Calculated properties

Formula & Space group & Case & Theory & Remark & Highest Γ-point phonon frequency [1/cm] & lab value \\
\hline
monoclinic C$_{4}$H$_{4}$N$_{6}$Te$_{5}$ & #14 & - & rVV10 & without LO-TO splitting & 3503 & - \\
trigonal Rb$_{3}$Cl$_{2}$Br & #164 & - & PBEsol & without LO-TO splitting & 146 & - \\
Li2CaAg2Bi2 & R-3m & - & PET-OMAD-S (machine-learned potential) & without LO-TO splitting & 317 & - \\
monoclinic silver mercury indium sulfide AgHg$_{2}$InS$_{4}$ & #8 & - & PET-MAD-S 1.6 (machine-learned potential) & without LO-TO splitting & 310 & - \\
hexagonal titanium tin phosphide Ti$_{2}$SnP & #194 & - & PET-OMat-S (machine-learned potential) & without LO-TO splitting & 418 & - \\
rhombohedral CsIH$_{6}$ & #166 & - & PET-MAD-S 1.6 (machine-learned potential) & without LO-TO splitting & 1540 & - \\
tetragonal Co$_{2}$AuSn intermetallic & #123 & - & PBEsol & without LO-TO splitting & 239 & - \\
rhombohedral Be$_{4}$Hg$_{3}$S$_{6}$Se & #160 & - & PET-OMat-S (machine-learned potential) & without LO-TO splitting & 636 & - \\
orthorhombic indium gallium aluminum nitride InGa$_{3}$Al$_{2}$N$_{6}$ & #21 & -3% equibiaxial strain in (001) & PBEsol & without LO-TO splitting & 727 & - \\
EuNi4Sb2 & P42/mnm & - & PBEsol & without LO-TO splitting & 243 & - \\
tetragonal lithium aluminum disulfide (LiAlS$_{2}$) & #122 & - & r2SCAN & without LO-TO splitting & 439 & - \\
rhombohedral potassium tantalum oxide KTaO$_{2}$ & #160 & - & LDA & without LO-TO splitting & 638 & - \\
tetragonal FeIr$_{4}$Mg$_{3}$ intermetallic & #123 & - & HSE06 & without LO-TO splitting & 373 & - \\
hexagonal potassium rubidium lanthanum oxide KRbLa$_{2}$O$_{4}$ & #187 & - & PBEsol & without LO-TO splitting & 431 & - \\
rock-salt InN & Fm-3m & - & r2SCAN & without LO-TO splitting & 283 & InN (F-43m): highest zone-centre phonon 457 cm⁻¹ (film, Raman scattering) \\
rhombohedral BiAt$_{3}$ & #148 & - & r2SCAN+D3(BJ) & without LO-TO splitting & 120 & - \\
tetragonal nickel bismuth tin antimonide Ni$_{4}$BiSn$_{2}$Sb & #139 & - & PBEsol & without LO-TO splitting & 204 & - \\
monoclinic naphthalene (C$_{10}$H$_{8}$) & #14 & at a pressure of 0.5 GPa & MACE-MPA-0+D3(BJ) (machine-learned potential) & doubtful: it relaxed to a cell whose proportions differ from the given one's by over 8%; without LO-TO splitting & 3167 & - \\
tetragonal WPt$_{4}$Ni$_{3}$ intermetallic & #139 & - & PBEsol & without LO-TO splitting & 236 & - \\
trigonal Cd$_{2}$MgSSe$_{2}$ & #164 & - & PET-OMAD-S (machine-learned potential) & without LO-TO splitting & 269 & - \\
CuIrNi2Al4 & Pmm2 & - & MACE-MPA-0 (machine-learned potential) & without LO-TO splitting & 353 & - \\
monoclinic C$_{7}$H$_{5}$IO$_{2}$ & #4 & at a pressure of 1.5 GPa & HSE06+D3(BJ) & without LO-TO splitting & 3239 & - \\
trigonal InBPSb & #156 & - & SevenNet-0 (machine-learned potential) & without LO-TO splitting & 518 & - \\
PuS & P63/mmc & started as NiAs type & SevenNet-0 (machine-learned potential) & doubtful: it relaxed to a cell whose proportions differ from the given one's by over 8%; without LO-TO splitting & 250 & - \\
tetragonal Y$_{2}$AgZn$_{4}$Ga$_{3}$ intermetallic & #115 & - & PET-OMat-S (machine-learned potential) & without LO-TO splitting & 247 & - \\
monoclinic PdPt$_{4}$ intermetallic & #12 & - & EAM (force field) & without LO-TO splitting & 183 & - \\
hexagonal neptunium mononitride (NpN) & #186 & - & PBEsol & without LO-TO splitting & 372 & - \\
orthorhombic C$_{4}$H$_{4}$I$_{2}$ZnN$_{2}$ & #74 & - & rVV10 & without LO-TO splitting & 3133 & - \\
tetragonal barium titanium niobium oxide Ba$_{2}$TiNbO$_{6}$ & #123 & - & MACE-MPA-0 (machine-learned potential) & without LO-TO splitting & 463 & - \\
cubic vanadium iron rhodium silicide V$_{4}$Fe$_{7}$RhSi$_{4}$ & #215 & - & MACE-MPA-0 (machine-learned potential) & without LO-TO splitting & 388 & - \\
orthorhombic BaCaZn$_{2}$Bi$_{4}$ intermetallic & #74 & - & PET-OMAD-S (machine-learned potential) & without LO-TO splitting & 159 & - \\
tetragonal CuPtNiGa intermetallic & #129 & - & HSE06 & without LO-TO splitting & 237 & - \\